| Compound | Space group | Case | observed | Method | ΔHf [eV atom⁻¹] |
|---|---|---|---|---|---|
| GaAlSb2 | I-42d | - | - | HSE06 hybrid DFT | -0.27 |
| Ni₁₂Pt₁₂Si₂₂BAs | P1 | - | - | r2SCAN meta-GGA | -0.54 |
| KNaNi₂Rh₂AlSi₃ | P4mm | - | - | r²SCAN+rVV10 | -0.39 |
| CaAlTaO₅ | P2₁/c | - | - | r2SCAN meta-GGA | -3.33 |
| RhGeTe | P2₁/c | - | - | r²SCAN+rVV10 | -0.53 |
| Pa2ZrN3 | Immm | - | - | r2SCAN meta-GGA | -1.47 |
| tungstia | P6₃cm | - | WO3 (yellow, P21/c): formation enthalpy -840 kJ/mol (298 K) | r²SCAN+U | -2.19 |
| indium sesquiselenide | I4₁/amd | - | In2Se3 (phase not stated): formation enthalpy -345.6 kJ/mol (298 K) | r²SCAN+rVV10 | -0.67 |
| Cu3SCl | P3m1 | no spin | - | r²SCAN+rVV10 | -0.14 |
| InAlBi₂ | I4̄2d | - | - | r²SCAN+rVV10 | -0.01 |
| ScCu₂₄Al₇ | Pm3̄m | - | - | r2SCAN meta-GGA | -0.17 |
| YMgPO₂N₂ | Pnma | - | - | r2SCAN meta-GGA | -2.19 |
| AgNb₂O₆ | P2₁/c | - | - | r2SCAN meta-GGA | -2.26 |
| NbW₂S₅Cl | P3̄m1 | - | - | HSE06+D3 | -1.06 |
| L12 ScIr₃ | - | - | - | r2SCAN meta-GGA | -0.66 |
| barium aluminum oxide | R3̄m | - | BaAl2O4 (P63): formation enthalpy -2324 kJ/mol (298 K, Kubaschewski's thermochemical tables) | r²SCANh | -3.26 |
| Sn₄W₄O₁₇ | P1 | - | - | r²SCAN+U | -1.94 |
| NbV2C2 | R-3m | - | - | r2SCAN meta-GGA | -0.57 |
| Hf₆Ga₃Ge₆SiTe₂ | Imm2 | - | - | r²SCAN+rVV10 | -0.61 |
| ZnAl2SnN4 | I-4 | - | - | r2SCAN meta-GGA | -0.85 |
| Na₃Ba₄O₂ | P4₂/mnm | - | - | r2SCAN meta-GGA | -1.12 |
| LiInSeS | P3̄m1 | - | - | r²SCAN+rVV10 | -1.01 |
| MgGaGeN₃ | Cm | - | - | r2SCAN meta-GGA | -0.66 |
| Sn₂NbVB₄O₆N₄ | P312 | - | - | r2SCAN meta-GGA | -1.83 |